DFT-PBEsol gives IrPtGe2 in Pmn2_1, #31 (at p = 12 GPa) an average volume per atom of 14.9 Å3/atom.
DFT (LDA) gives MoRuCuAl6 in I4mm, #107 an average volume per atom of 16.4 Å3/atom.
MACE-MPA-0+D3(BJ) (machine-learned potential) gives WMo3S8 in Pmm2, #25 ((010) biaxial strain, ε = -1.5%) an average volume per atom of 17.5 Å3/atom.
MACE-MPA-0 (machine-learned potential) gives Ta3Nb3Ru2C4 in P-3m1, #164 (ε_[1-100] = -2%, uniaxial) an average volume per atom of 13.1 Å3/atom.
rigid-ion Morse (force field) predicts that BaCaTi2O6 in Imm2 (-2% biaxial strain in the (001) plane) (remark: doubtful) has an average volume per atom of 11.8 Å3/atom.
DFT-PBEsol predicts that Si2GeSn in R3m, #160 has an average volume per atom of 24.0 Å3/atom.
DFT-PBEsol gives defect chalcopyrite cadmium gallium selenide in I-4, #82 an average volume per atom of 25.4 Å3/atom. Experiment gives CdGa2Se4 (I-4) a volume of 25.28 Å³/atom (diffraction).
DFT-PBEsol gives PdNiGe2 in Pmn2_1, #31 (ε_[100] = -0.5%, uniaxial) an average volume per atom of 14.5 Å3/atom.